rhombohedral Co4Mn3Si (R-3m) by r2SCAN → G 125 GPa, Young's modulus E 316 GPa
Y3TaPt12 (P4/mmm), (114) surface by RPBE → RPBE adsorption energy of O -0.48 eV, RPBE adsorption energy of C 1.04 eV, RPBE adsorption energy difference E_ads(C) − E_ads(O) 1.525 eV
orthorhombic PtTaTe5 (Cmcm) by r2SCAN+D4 → compression modulus 35 GPa
orthorhombic bismuth niobate by r2SCAN → calculated E_g 3.45 eV; vs experiment: band gap 3.08 eV (powder, diffuse reflectance)